Relaxed structures from a DFT study of interstitial C in PbTiO3 (P4mm)

They can include metastable forms and reference structures, such as a clean host or a free molecule. Learned potentials proposed many of the starting structures, and made any amorphous part.

A periodic cell (CO36Pb12Ti12, charge +1, atomic moments summing to 0.7 μB), relaxed in r2SCAN with forces of up to 0.31 eV/Å left:
61
Lattice="7.6846 -3.8423 4.4826 3.8423 7.6846 -4.4826 -3.8423 7.6846 4.4826" pbc="T T T"
O 3.826 5.755 -2.803
Ti 5.749 5.812 -2.384
O 1.935 5.87 -0.593
O 5.76 5.886 -0.615
O 1.956 9.578 -0.579
O 1.937 1.922 -0.456
Pb 3.933 3.951 0.036
Pb 7.667 3.844 0.117
Pb 3.762 7.609 0.147
Pb 7.736 7.573 0.144
Pb 0.004 7.706 0.137
Pb -0.01 11.496 0.144
Pb 3.734 11.605 0.137
O 1.919 -0.07 1.428
O 1.923 3.923 1.43
O 0.005 1.92 1.624
Ti 1.923 1.941 1.589
O 3.846 1.917 1.605
O 5.758 -0.013 1.693
O 7.673 1.918 1.709
O 9.605 3.85 1.663
O 5.754 3.857 1.689
O -0.028 5.762 1.683
O 3.856 5.768 1.697
O 7.688 5.756 1.722
O 1.906 7.677 1.727
O 3.865 9.595 1.707
O 1.908 11.527 1.736
O 5.772 7.668 1.827
O -0.002 9.601 1.764
Ti 5.74 1.93 2.123
Ti 9.594 1.942 2.133
Ti 1.907 5.729 2.118
Ti 9.63 5.75 2.144
Ti 5.77 5.772 2.208
Ti -1.899 9.616 2.229
Ti 1.953 9.602 2.178
Ti 5.759 9.583 2.241
O 1.948 2.546 3.632
C 1.936 1.343 3.778
O 5.714 -1.908 3.933
O 5.727 1.929 3.887
O -1.934 5.664 3.905
O 1.919 5.674 3.881
O 1.98 9.595 3.932
O 5.768 5.73 3.974
O 5.75 9.59 4.003
Pb 7.604 0.111 4.508
Pb 0.104 7.6 4.512
Pb 7.615 11.447 4.515
Pb 3.844 7.683 4.632
Pb 3.946 3.953 4.66
O 5.768 -0.01 6.168
O 3.819 1.915 6.193
O 1.925 3.827 6.249
O 0.004 5.759 6.167
O 5.762 3.859 6.272
O 3.861 5.766 6.259
O 5.758 7.671 6.251
Ti 5.734 1.902 6.635
Ti 1.913 5.735 6.658

A periodic cell (CO36Pb12Ti12, charge -2), relaxed in r2SCAN with forces of up to 0.26 eV/Å left:
61
Lattice="7.6846 -3.8423 4.4826 3.8423 7.6846 -4.4826 -3.8423 7.6846 4.4826" pbc="T T T"
Pb 3.871 7.71 -4.409
O 3.829 5.809 -2.761
C 3.835 8.979 -2.479
Ti 5.774 5.75 -2.335
O 1.88 1.875 -0.551
O 1.898 5.741 -0.58
O 5.743 5.777 -0.571
O 1.77 9.596 -0.515
Pb 3.853 7.759 -0.095
Pb 3.873 3.82 0.088
Pb 7.669 3.802 0.105
Pb 0.007 3.945 0.061
Pb -0.007 7.693 0.1
Pb 7.658 7.664 0.089
Pb 0.003 11.483 0.118
Pb 3.839 11.535 0.109
O 3.887 1.856 1.611
O 2.084 3.856 1.579
O 7.643 5.708 1.626
O 3.841 9.581 1.642
O 2.138 -0.119 1.662
O 5.738 -0.086 1.691
O 7.634 1.774 1.665
O 9.352 3.726 1.718
O 5.764 3.79 1.674
O -0.002 5.681 1.659
O 3.885 5.746 1.703
O 1.882 7.649 1.671
O 5.809 7.68 1.694
O -0.015 9.569 1.713
O 1.879 11.492 1.712
Ti 1.916 1.893 2.148
Ti 5.748 1.874 2.118
Ti 9.588 1.91 2.128
O -0.01 2.705 2.124
Ti 1.975 5.724 2.086
Ti 5.773 5.759 2.116
Ti 1.932 9.555 2.108
Ti 5.761 9.567 2.137
Ti 9.591 5.739 2.171
O 2.067 1.932 3.937
O 5.75 1.879 3.887
O -1.851 5.656 3.904
O 1.936 5.68 3.851
O 5.823 5.755 3.884
O 1.962 9.525 3.872
O 5.691 9.541 3.898
O 5.823 -1.973 3.961
Pb 3.816 3.788 4.587
Pb 0.041 7.624 4.581
Pb 3.857 7.63 4.583
O 5.586 0.026 6.12
O 3.83 1.952 6.189
O 1.95 3.814 6.186
O 5.782 3.814 6.182
O 0.044 5.644 6.235
O 3.852 5.726 6.18
O 5.766 7.636 6.175
Ti 5.756 1.863 6.625
Ti 5.757 5.716 6.645
Ti 1.93 5.71 6.677

A periodic cell (CO36Pb12Ti12, charge +1, atomic moments summing to 0.7 μB), relaxed in r2SCAN with forces of up to 0.22 eV/Å left:
61
Lattice="7.6846 -3.8423 4.4826 3.8423 7.6846 -4.4826 -3.8423 7.6846 4.4826" pbc="T T T"
O 3.84 5.749 -2.862
Ti 5.757 5.762 -2.447
O 5.748 5.829 -0.681
O 1.969 1.951 -0.565
O 1.978 5.795 -0.632
O 1.992 9.57 -0.637
Pb 3.949 3.896 0.012
Pb 7.672 3.81 0.087
Pb 3.786 7.576 0.113
Pb 7.726 7.569 0.116
Pb 0.038 7.668 0.101
Pb -0.005 11.471 0.064
Pb 3.723 11.576 0.078
O 1.934 -0.091 1.348
Ti 1.932 1.835 1.454
O 0.015 1.876 1.565
O 3.853 1.876 1.581
O 1.93 3.806 1.581
O 9.603 3.822 1.621
O 0.006 5.735 1.644
O 5.77 -0.024 1.656
O 7.679 1.904 1.69
O 5.757 3.837 1.666
O 3.853 5.737 1.653
O 7.684 5.747 1.683
O 1.918 7.647 1.695
O 5.756 7.66 1.736
O 0.009 9.583 1.672
O 1.91 11.505 1.673
O 3.839 9.589 1.761
Ti 5.742 1.898 2.1
Ti 9.61 1.904 2.082
Ti 1.929 5.67 2.089
Ti 9.645 5.727 2.083
Ti 5.774 5.759 2.166
Ti 1.954 9.572 2.15
Ti 5.751 9.584 2.21
C 1.943 1.465 3.541
O 5.714 -1.848 3.948
O 5.727 1.902 3.867
O -1.869 5.634 3.885
O 1.936 5.656 3.857
O 5.744 5.714 3.939
O 1.936 9.596 3.908
O 5.75 9.536 3.992
Pb 7.569 11.388 4.43
Pb 7.606 0.084 4.484
O 1.931 2.245 4.462
Pb 0.159 7.559 4.454
Pb 3.938 3.928 4.629
Pb 3.853 7.676 4.593
O 5.793 -0.026 6.133
O 0.024 5.743 6.131
O 5.781 3.837 6.205
O 3.869 5.761 6.198
O 5.776 7.665 6.171
O 3.852 1.889 6.264
O 1.952 3.849 6.423
Ti 5.746 1.878 6.608
Ti 5.801 5.765 6.611
Ti 1.923 5.73 6.666

A periodic cell (CO36Pb12Ti12, charge +4), relaxed in HSE06 with forces of up to 0.39 eV/Å left:
61
Lattice="7.6846 -3.8423 4.4826 3.8423 7.6846 -4.4826 -3.8423 7.6846 4.4826" pbc="T T T"
O 3.863 5.72 -2.847
Ti 1.946 9.591 -2.248
C 5.808 7.698 -1.702
O 5.811 6.567 -1.125
O 1.91 5.789 -0.613
O 1.971 9.543 -0.532
O 1.905 2.02 -0.433
Pb 11.241 3.916 -0.044
Pb 3.977 3.967 0.079
Pb 4.005 11.405 0.115
Pb 7.687 3.839 0.208
Pb -0.054 7.668 0.193
Pb 3.665 7.664 0.271
Pb 7.832 7.681 0.372
O 1.963 0.005 1.48
O 3.83 2.005 1.523
Ti 1.878 2.155 1.488
Ti 1.879 13.227 1.52
O 0.014 1.935 1.605
O 5.726 0.008 1.7
O 7.662 1.942 1.72
O 1.91 3.911 1.672
O 5.755 3.91 1.69
O 9.617 3.855 1.682
O 1.94 11.463 1.687
O -0.032 5.776 1.776
O 3.841 5.767 1.767
O 7.696 5.768 1.842
O 1.876 7.677 1.816
O -0.037 9.603 1.788
O 3.857 9.574 1.756
O 5.781 7.667 1.865
Ti 5.724 1.964 2.116
Ti 9.607 1.925 2.15
Ti 1.922 5.786 2.228
Ti 1.923 9.575 2.2
Ti -1.917 5.767 2.319
Ti 5.753 5.774 2.298
Ti 5.751 9.555 2.301
O 1.953 1.142 3.353
O 5.708 -1.952 3.848
O 5.74 1.95 3.852
O 1.935 5.733 3.948
O 1.929 9.625 3.919
O 5.748 5.704 4.035
O 5.719 9.637 4.026
O -1.896 5.698 4.096
Pb 7.503 0.222 4.507
Pb 0.25 7.699 4.463
Pb 7.517 7.506 4.575
Pb 3.909 3.841 4.735
Pb 3.845 7.685 4.691
O 0.001 5.681 6.035
O 1.941 3.766 6.208
O 5.737 7.652 6.233
O 5.815 0.026 6.309
O 5.744 3.836 6.345
O 3.846 5.732 6.259
O 3.876 1.902 6.354
Ti 1.869 5.752 6.601
Ti 5.741 5.781 6.733

A periodic cell (CO36Pb12Ti12, charge +3, net moment 1 μB), relaxed in HSE06 with forces of up to 0.37 eV/Å left:
61
Lattice="7.6846 -3.8423 4.4826 3.8423 7.6846 -4.4826 -3.8423 7.6846 4.4826" pbc="T T T"
O 3.871 5.79 -2.934
C 5.838 7.079 -1.154
O 5.795 5.845 -0.959
O 1.977 5.821 -0.662
O 1.93 9.508 -0.601
O 1.931 1.934 -0.537
Pb 11.314 3.944 -0.013
Pb -0.045 3.882 0.109
Pb 3.825 3.859 0.093
Pb -0.049 7.657 0.115
Pb 7.671 3.834 0.151
Pb 3.711 7.763 0.216
Pb 7.811 7.798 0.319
Ti 1.895 13.181 1.432
O 3.805 1.921 1.64
O 1.928 3.919 1.647
O 9.595 3.87 1.621
O 1.889 11.437 1.571
O 5.738 0.024 1.671
O 0.033 1.907 1.685
O 7.67 1.945 1.709
O 5.729 3.869 1.685
O -0.015 5.775 1.748
O 3.855 5.806 1.669
O 7.666 5.789 1.716
O 1.899 7.681 1.693
O -0.024 9.581 1.692
O 3.832 9.605 1.687
O 5.782 7.704 1.81
Ti 9.625 1.934 2.104
Ti 1.937 2.109 2.115
Ti 1.876 9.559 2.131
O 1.959 -0.065 2.185
Ti 5.751 1.952 2.153
Ti 9.61 5.744 2.168
Ti -1.887 5.813 2.236
Ti 1.945 5.79 2.169
Ti 5.747 5.768 2.202
Ti 5.741 9.6 2.202
O 1.968 2.13 3.839
O 5.717 -1.909 3.858
O 5.745 1.917 3.879
O 5.762 5.737 3.933
O 1.955 5.775 3.888
O 1.872 9.583 3.855
O 5.728 9.663 3.925
O -1.905 5.819 4.03
Pb 0.21 3.725 4.5
Pb 7.461 7.513 4.49
Pb 0.178 7.762 4.513
Pb 3.861 3.868 4.666
Pb 3.837 7.687 4.668
O -0.027 5.754 6.04
O 5.786 0.03 6.241
O 1.919 3.846 6.188
O 3.831 5.776 6.25
O 5.775 7.688 6.184
O 3.875 1.932 6.267
O 5.76 3.824 6.28
Ti 1.865 5.778 6.607
Ti 5.738 5.769 6.705

A periodic cell (CO36Pb12Ti12, charge +2), relaxed in HSE06 with forces of up to 0.48 eV/Å left:
61
Lattice="7.6846 -3.8423 4.4826 3.8423 7.6846 -4.4826 -3.8423 7.6846 4.4826" pbc="T T T"
O 3.844 5.762 -2.97
O 5.775 7.57 -2.312
C 5.797 7.06 -1.081
O 5.764 5.765 -1.04
O 1.957 5.792 -0.67
O 1.879 9.541 -0.606
O 1.927 1.91 -0.526
Pb 11.324 3.944 0.016
Pb -0.039 3.896 0.141
Pb 3.821 3.874 0.092
Pb 7.667 3.857 0.133
Pb -0.043 7.648 0.137
Pb 3.764 7.775 0.175
Pb 7.75 7.815 0.24
O 1.892 11.443 1.538
Ti 1.896 13.197 1.475
O 3.815 1.904 1.649
O 9.589 3.872 1.636
O 3.856 5.815 1.648
O 5.753 0.019 1.67
O 0.03 1.899 1.698
O 7.671 1.949 1.679
O 1.929 3.897 1.652
O 5.725 3.88 1.668
O -0.004 5.775 1.742
O 7.659 5.803 1.689
O -0.03 9.607 1.706
O 3.837 9.622 1.702
O 1.875 7.69 1.754
O 5.783 7.726 1.856
Ti 9.619 1.931 2.094
Ti 5.767 1.964 2.137
Ti 1.941 2.056 2.122
Ti 1.89 9.563 2.136
Ti 1.944 5.792 2.159
Ti 5.749 5.785 2.187
Ti 9.591 5.774 2.168
Ti 5.75 9.61 2.223
Ti -1.9 5.792 2.257
O 1.973 2.116 3.84
O 5.717 -1.931 3.851
O 5.792 1.97 3.859
O 5.761 5.724 3.915
O 1.973 5.752 3.88
O 1.882 9.614 3.862
O 5.714 9.688 3.943
O -1.9 5.843 4.036
Pb 0.197 3.736 4.499
Pb 7.485 7.516 4.503
Pb 0.18 7.756 4.519
Pb 3.881 3.861 4.673
Pb 3.844 7.686 4.666
O -0.004 5.745 6.008
O 1.922 3.844 6.175
O 3.834 5.761 6.234
O 5.75 7.674 6.178
O 5.821 0.04 6.314
O 3.879 1.954 6.295
O 5.78 3.832 6.267
Ti 1.878 5.773 6.602
Ti 5.743 5.752 6.712

A periodic cell (CO36Pb12Ti12, charge +1, net moment 1 μB), relaxed in HSE06 with forces of up to 0.13 eV/Å left:
61
Lattice="7.6846 -3.8423 4.4826 3.8423 7.6846 -4.4826 -3.8423 7.6846 4.4826" pbc="T T T"
O 3.794 5.779 -2.913
Ti 5.666 5.788 -2.392
C 1.479 5.781 -0.95
O 1.887 1.989 -0.694
O 5.66 5.79 -0.663
O 1.883 9.554 -0.651
O 2.254 5.766 -0.051
Pb 0.071 0.117 0.041
Pb 7.538 4 -0.012
Pb 0.087 11.455 0.041
Pb 3.892 3.721 0.129
Pb -0.108 7.721 0.148
Pb 7.661 7.7 0.126
Pb 3.816 11.555 0.146
Pb 3.929 7.789 0.191
O 7.603 1.941 1.342
Ti 9.515 1.936 1.449
O 1.885 0.026 1.65
O 5.749 -0.001 1.611
O 5.749 3.864 1.643
O 9.558 3.852 1.556
O 7.657 5.773 1.633
O -0.03 9.635 1.647
O -0.025 1.914 1.676
O 3.824 1.915 1.692
O -0.021 5.755 1.715
O 5.769 7.713 1.718
O 3.841 9.618 1.74
O 1.886 11.532 1.652
O 1.906 3.832 1.78
O 1.888 7.699 1.783
O 3.852 5.798 1.919
Ti 5.765 1.911 2.057
Ti 9.568 5.731 2.11
Ti 1.876 9.59 2.141
Ti 5.773 9.639 2.147
Ti 1.892 1.948 2.176
Ti 1.906 5.748 2.215
Ti 5.723 5.763 2.186
O 5.784 -1.852 3.818
O 5.845 1.905 3.778
O 1.882 1.885 3.907
O 5.835 5.712 3.912
O -1.925 5.776 3.87
O 5.806 9.642 3.901
O 1.791 9.662 3.863
O 1.843 5.754 3.958
Pb 3.695 7.579 4.46
Pb 7.56 -0.029 4.625
Pb 3.82 3.828 4.596
Pb -0.056 7.668 4.594
O 5.712 7.713 6.039
O 5.746 3.848 6.148
O 3.813 5.76 6.09
O 5.734 -0.002 6.155
O 3.832 1.931 6.152
O 1.905 3.837 6.169
O -0.042 5.766 6.17
Ti 5.724 5.814 6.547
Ti 5.768 1.928 6.633
Ti 1.882 5.784 6.574

A periodic cell (CO36Pb12Ti12, charge -1, net moment 1 μB), relaxed in HSE06 with forces of up to 0.40 eV/Å left:
61
Lattice="7.6846 -3.8423 4.4826 3.8423 7.6846 -4.4826 -3.8423 7.6846 4.4826" pbc="T T T"
Pb 3.811 7.651 -4.408
O 3.825 5.746 -2.804
Ti 5.748 5.79 -2.364
O 1.873 5.82 -0.658
O 1.936 1.918 -0.557
O 5.767 5.907 -0.634
O 1.964 9.565 -0.625
Pb -0.024 3.884 0.095
Pb 3.845 3.905 0.112
Pb 7.679 3.862 0.142
Pb 3.891 7.718 0.097
Pb 7.624 7.704 0.089
Pb 0.026 7.68 0.175
Pb -0.013 11.501 0.171
Pb 3.78 11.586 0.161
O 1.908 3.943 1.432
O 1.919 -0.092 1.484
O -0.012 1.901 1.603
O 3.85 1.917 1.59
O 9.606 3.834 1.639
O 5.76 -0.017 1.677
O 7.672 1.911 1.651
O 5.76 3.836 1.67
O 7.687 5.708 1.741
O -0.022 5.756 1.678
O 1.876 7.68 1.748
O 0.003 9.607 1.73
O 3.839 9.582 1.72
O 1.898 11.521 1.744
O 3.86 5.726 1.755
Ti 1.908 1.907 1.934
O 5.781 7.625 1.857
Ti 5.741 1.922 2.105
Ti 9.588 1.933 2.115
Ti 1.938 5.752 2.13
Ti 9.602 5.766 2.131
Ti 5.776 5.753 2.216
Ti 1.94 9.592 2.186
Ti 5.767 9.568 2.159
O 1.94 2.761 3.638
O 5.718 1.932 3.829
O 5.757 -1.963 3.876
C 1.921 1.448 3.877
O -1.921 5.689 3.888
O 1.917 5.687 3.858
O 5.79 5.71 3.948
O 1.962 9.585 3.903
O 5.757 9.589 3.893
Pb 0.032 7.645 4.577
Pb 3.842 7.679 4.637
Pb 3.916 3.913 4.658
O 5.79 -0.015 6.217
O 3.852 1.91 6.196
O 1.926 3.827 6.216
O 0.002 5.755 6.184
O 3.856 5.764 6.223
O 5.756 7.671 6.187
O 5.786 3.843 6.266
Ti 1.92 5.728 6.647
Ti 5.758 1.885 6.652
Ti 5.78 5.753 6.68

A periodic cell (CO36Pb12Ti12, charge -2), relaxed in HSE06 with forces of up to 0.23 eV/Å left:
61
Lattice="7.6846 -3.8423 4.4826 3.8423 7.6846 -4.4826 -3.8423 7.6846 4.4826" pbc="T T T"
Pb 3.818 7.661 -4.392
O 3.827 5.729 -2.799
Ti 5.751 5.766 -2.351
O 1.812 5.779 -0.687
O 1.928 1.929 -0.606
O 5.777 5.876 -0.626
O 1.975 9.531 -0.618
Pb 3.912 7.829 -0.002
Pb -0.015 3.866 0.106
Pb 3.813 3.905 0.128
Pb 7.687 3.889 0.13
Pb 0.045 7.669 0.174
Pb -0.017 11.509 0.158
Pb 3.8 11.564 0.155
O 1.887 3.943 1.42
O 1.918 -0.08 1.576
O -0.017 1.886 1.619
O 3.842 1.919 1.613
O 7.672 1.908 1.604
O 5.761 3.833 1.646
O 9.621 3.816 1.621
O 5.759 -0.022 1.668
O -0.027 5.745 1.668
O -0.001 9.62 1.708
O 3.849 5.682 1.829
O 7.7 5.655 1.771
O 5.799 7.607 1.82
O 1.826 7.674 1.789
O 3.807 9.551 1.788
O 1.895 11.508 1.772
Ti 1.895 1.905 2.066
Ti 5.741 1.925 2.068
Ti 9.579 1.923 2.091
Ti 1.946 5.762 2.145
Ti 9.588 5.777 2.134
Ti 5.776 9.55 2.108
Ti 5.781 5.754 2.2
Ti 1.926 9.588 2.214
O 1.952 2.901 3.642
O 5.724 1.939 3.795
O 5.812 -2.019 3.854
O -1.892 5.718 3.922
O 1.88 5.703 3.874
O 5.808 5.724 3.936
O 1.913 9.581 3.938
O 5.792 9.563 3.857
C 1.907 1.541 3.999
Pb 3.748 0.134 4.457
Pb 3.93 3.888 4.619
Pb 0.008 7.651 4.599
Pb 3.844 7.681 4.603
O 5.748 7.67 6.135
O 3.889 1.914 6.213
O 1.919 3.812 6.199
O 0.006 5.746 6.192
O 3.853 5.756 6.18
O 5.815 -0.019 6.289
O 5.809 3.838 6.264
Ti 1.933 5.713 6.627
Ti 5.78 5.742 6.639
Ti 5.774 1.878 6.677

A periodic cell (CO36Pb12Ti12, charge +3, net moment 1 μB), relaxed in HSE06 with forces of up to 0.27 eV/Å left:
61
Lattice="7.6846 -3.8423 4.4826 3.8423 7.6846 -4.4826 -3.8423 7.6846 4.4826" pbc="T T T"
O 3.727 5.746 -2.845
Ti 1.937 9.601 -2.261
C 5.806 7.708 -1.651
O 5.798 6.598 -1.053
O 1.89 5.799 -0.57
O 1.946 9.555 -0.547
O 1.899 1.998 -0.434
Pb 11.246 3.851 0.004
Pb 3.98 3.959 0.077
Pb 3.991 11.446 0.13
Pb 7.692 3.846 0.195
Pb -0.057 7.687 0.188
Pb 3.644 7.686 0.247
Pb 7.852 7.69 0.355
O 1.97 -0.006 1.529
O 3.836 1.998 1.524
Ti 1.879 2.145 1.485
O 0.012 1.917 1.625
Ti 1.912 13.234 1.576
O 5.756 0.009 1.708
O 7.649 1.958 1.695
O 1.919 3.908 1.661
O 5.754 3.919 1.672
O 9.571 3.872 1.687
O 3.849 5.774 1.722
O 1.934 11.416 1.724
O -0.016 5.774 1.755
O 7.685 5.789 1.812
O 1.868 7.687 1.796
O 5.776 7.676 1.841
O -0.046 9.601 1.805
O 3.855 9.569 1.75
Ti 5.739 1.963 2.098
Ti 9.612 1.93 2.173
Ti 1.93 5.795 2.18
Ti 1.926 9.584 2.223
Ti -1.913 5.772 2.307
Ti 5.76 5.795 2.277
Ti 5.746 9.557 2.278
O 1.957 1.169 3.373
O 5.759 1.952 3.837
O 5.721 -1.952 3.873
O 1.966 5.743 3.898
O 1.936 9.607 3.947
O -1.893 5.705 4.048
O 5.746 5.715 4.007
O 5.694 9.639 4.001
Pb 7.515 0.223 4.5
Pb 0.262 7.652 4.479
Pb 7.537 7.576 4.637
Pb 3.911 3.845 4.728
Pb 3.856 7.688 4.687
O 0.108 5.687 6.01
O 1.96 3.757 6.195
O 3.857 5.718 6.235
O 5.83 0.023 6.289
O 3.868 1.893 6.335
O 5.745 3.838 6.315
O 5.702 7.643 6.262
Ti 1.895 5.743 6.62
Ti 5.742 5.771 6.729

A periodic cell (CO36Pb12Ti12, net moment 2 μB), relaxed in HSE06 with forces of up to 0.42 eV/Å left:
61
Lattice="7.6846 -3.8423 4.4826 3.8423 7.6846 -4.4826 -3.8423 7.6846 4.4826" pbc="T T T"
Pb 3.784 7.622 -4.407
O 3.823 5.752 -2.794
Ti 5.751 5.796 -2.376
O 1.879 5.828 -0.634
O 5.77 5.884 -0.649
O 1.957 9.58 -0.617
O 1.931 1.919 -0.475
Pb 3.896 3.938 0.083
Pb 7.69 7.643 0.102
Pb 3.823 7.666 0.105
Pb 7.675 3.858 0.15
Pb 0.006 7.699 0.185
Pb -0.016 11.487 0.19
Pb 3.762 11.581 0.163
O 1.911 3.923 1.433
O 1.921 -0.063 1.476
O -0.004 1.915 1.601
O 3.851 1.928 1.572
O 5.758 -0.018 1.685
Ti 1.913 1.934 1.724
O 7.67 1.913 1.675
O 9.606 3.839 1.662
O 5.761 3.854 1.67
O 3.856 5.741 1.721
O 7.689 5.731 1.735
O -0.028 5.761 1.682
O 1.881 7.681 1.746
O 3.857 9.585 1.699
O 1.905 11.521 1.734
O 5.775 7.665 1.784
O -0.008 9.608 1.767
Ti 5.74 1.932 2.105
Ti 9.584 1.933 2.135
Ti 1.926 5.744 2.119
Ti 9.609 5.762 2.139
Ti 5.774 5.776 2.195
Ti 1.952 9.592 2.185
Ti 5.763 9.58 2.211
Ti -1.904 9.606 2.257
O 1.955 2.637 3.638
C 1.934 1.385 3.796
O 5.713 1.943 3.831
O 1.924 5.674 3.845
O 5.748 -1.954 3.888
O -1.933 5.685 3.894
O 5.777 5.74 3.922
O 1.982 9.59 3.9
O 5.753 9.578 3.937
Pb 7.617 0.089 4.556
Pb 0.077 7.615 4.563
Pb 3.939 3.927 4.676
Pb 3.846 7.671 4.661
O 5.787 -0.007 6.207
O 3.833 1.913 6.188
O 1.927 3.825 6.231
O 0.005 5.758 6.172
O 5.754 7.663 6.238
O 5.775 3.858 6.285
O 3.866 5.765 6.253
Ti 5.741 1.892 6.659
Ti 1.923 5.721 6.657

A periodic cell (CO36Pb12Ti12), relaxed in HSE06 with forces of up to 0.48 eV/Å left:
61
Lattice="7.6846 -3.8423 4.4826 3.8423 7.6846 -4.4826 -3.8423 7.6846 4.4826" pbc="T T T"
Pb 3.808 7.628 -4.417
O 3.821 5.749 -2.801
Ti 5.745 5.806 -2.367
O 1.912 5.868 -0.634
O 5.766 5.9 -0.637
O 1.949 9.576 -0.622
O 1.937 1.915 -0.504
Pb 7.667 3.842 0.143
Pb -0.035 3.919 0.073
Pb 3.884 3.915 0.083
Pb 3.847 7.647 0.169
Pb 7.667 7.619 0.169
Pb 0.007 7.695 0.176
Pb -0.027 11.499 0.181
Pb 3.759 11.6 0.175
O 1.92 -0.111 1.418
O 1.923 3.955 1.418
O -0.006 1.914 1.606
O 3.855 1.914 1.585
O 9.599 3.845 1.648
O 5.762 -0.015 1.686
O 7.673 1.915 1.69
O 5.756 3.853 1.683
O 7.686 5.747 1.714
O -0.029 5.764 1.677
O 3.858 5.768 1.697
O 1.905 7.683 1.713
O 3.857 9.59 1.706
O 1.907 11.522 1.726
Ti 1.918 1.925 1.768
O 5.776 7.647 1.847
O 0 9.602 1.758
Ti 5.738 1.927 2.125
Ti 9.592 1.947 2.134
Ti 1.921 5.742 2.122
Ti 9.621 5.754 2.14
Ti 5.771 5.763 2.21
Ti -1.9 9.606 2.241
Ti 1.95 9.599 2.182
Ti 5.762 9.581 2.208
O 1.952 2.631 3.601
C 1.933 1.39 3.757
O 5.719 1.935 3.847
O 1.933 5.677 3.844
O 5.714 -1.923 3.894
O -1.927 5.651 3.875
O 5.769 5.711 3.937
O 1.985 9.589 3.895
O 5.749 9.59 3.931
Pb 0.055 7.624 4.559
Pb 3.93 3.938 4.7
Pb 3.847 7.685 4.663
O 5.768 -0.014 6.173
O 3.831 1.91 6.195
O 1.926 3.831 6.241
O 0.003 5.751 6.17
O 5.757 7.67 6.243
O 5.764 3.854 6.275
O 3.86 5.767 6.258
Ti 5.745 1.888 6.644
Ti 1.912 5.736 6.66

A periodic cell (CO36Pb12Ti12, charge +4), relaxed in DD-RSH-CAM with forces of up to 0.29 eV/Å left:
61
Lattice="7.6846 -3.8423 4.4826 3.8423 7.6846 -4.4826 -3.8423 7.6846 4.4826" pbc="T T T"
O 3.854 5.713 -2.853
Ti 1.941 9.595 -2.247
C 5.807 7.698 -1.731
O 5.811 6.576 -1.163
O 1.911 5.799 -0.635
O 1.976 9.538 -0.545
O 1.904 2.031 -0.439
Pb 11.23 3.921 -0.031
Pb 3.981 3.963 0.102
Pb 4.022 11.405 0.14
Pb 7.693 3.839 0.223
Pb -0.058 7.675 0.215
Pb 3.668 7.67 0.285
Pb 7.823 7.68 0.392
O 1.959 0.005 1.462
O 3.835 2.011 1.512
Ti 1.873 2.16 1.475
Ti 1.877 13.221 1.512
O 0.002 1.943 1.598
O 5.725 0.006 1.694
O 7.659 1.944 1.71
O 1.914 3.921 1.659
O 5.759 3.911 1.697
O 9.615 3.86 1.68
O 1.941 11.45 1.68
O -0.035 5.777 1.786
O 3.848 5.768 1.77
O 7.693 5.772 1.837
O 1.877 7.675 1.81
O -0.038 9.599 1.798
O 3.861 9.571 1.765
O 5.787 7.67 1.873
Ti 9.605 1.928 2.141
Ti 5.724 1.965 2.113
Ti 1.929 5.786 2.224
Ti 1.929 9.572 2.202
Ti -1.921 5.766 2.327
Ti 5.755 5.775 2.304
Ti 5.749 9.556 2.314
O 1.953 1.136 3.312
O 5.705 -1.95 3.834
O 5.739 1.943 3.832
O 1.937 5.735 3.931
O 1.928 9.617 3.909
O 5.749 5.7 4.024
O 5.716 9.639 4.024
O -1.895 5.677 4.096
Pb 7.494 0.227 4.524
Pb 0.256 7.695 4.471
Pb 7.504 7.498 4.595
Pb 3.854 7.682 4.707
Pb 3.916 3.848 4.764
O 0.008 5.671 6.028
O 1.948 3.765 6.221
O 5.736 7.648 6.242
O 5.81 0.034 6.313
O 3.849 5.733 6.264
O 3.876 1.901 6.367
O 5.741 3.834 6.355
Ti 1.868 5.749 6.602
Ti 5.741 5.781 6.736

A periodic cell (CO36Pb12Ti12, charge +3, net moment 1 μB), relaxed in DD-RSH-CAM with forces of up to 0.18 eV/Å left:
61
Lattice="7.6846 -3.8423 4.4826 3.8423 7.6846 -4.4826 -3.8423 7.6846 4.4826" pbc="T T T"
O 3.869 5.777 -2.936
C 5.839 7.108 -1.202
O 5.797 5.888 -1.003
O 1.978 5.813 -0.683
O 1.936 9.494 -0.607
O 1.93 1.966 -0.548
Pb 11.305 3.943 -0.001
Pb -0.05 3.889 0.12
Pb 3.827 3.868 0.105
Pb -0.057 7.648 0.141
Pb 7.674 3.835 0.172
Pb 3.713 7.751 0.232
Pb 7.807 7.791 0.336
Ti 1.895 13.163 1.43
O 3.809 1.943 1.637
O 1.927 3.929 1.647
O 9.605 3.87 1.621
O 1.887 11.427 1.58
O 5.731 0.023 1.669
O 0.032 1.925 1.685
O 7.672 1.948 1.698
O 5.738 3.875 1.691
O 3.854 5.807 1.689
O 7.674 5.785 1.727
O 1.9 7.679 1.688
O -0.03 9.576 1.69
O 3.836 9.592 1.694
O -0.024 5.774 1.763
O 5.791 7.701 1.809
O 1.959 -0.042 2.149
Ti 9.628 1.927 2.097
Ti 5.753 1.955 2.148
Ti 1.938 2.123 2.11
Ti 1.872 9.559 2.131
Ti 9.614 5.744 2.175
Ti 1.939 5.793 2.172
Ti 5.749 5.77 2.204
Ti 5.743 9.595 2.207
Ti -1.889 5.811 2.256
O 5.726 -1.927 3.837
O 1.966 2.145 3.82
O 1.858 9.57 3.842
O 5.746 1.916 3.86
O 5.769 5.738 3.924
O 1.948 5.778 3.881
O 5.733 9.672 3.918
O -1.907 5.797 4.041
Pb 0.211 3.714 4.511
Pb 7.456 7.505 4.503
Pb 0.188 7.766 4.531
Pb 3.869 3.86 4.691
Pb 3.829 7.689 4.683
O -0.023 5.742 6.038
O 5.779 0.033 6.246
O 1.919 3.835 6.179
O 3.829 5.775 6.239
O 5.771 7.681 6.175
O 3.88 1.925 6.273
O 5.755 3.818 6.299
Ti 1.865 5.77 6.599
Ti 5.734 5.768 6.707
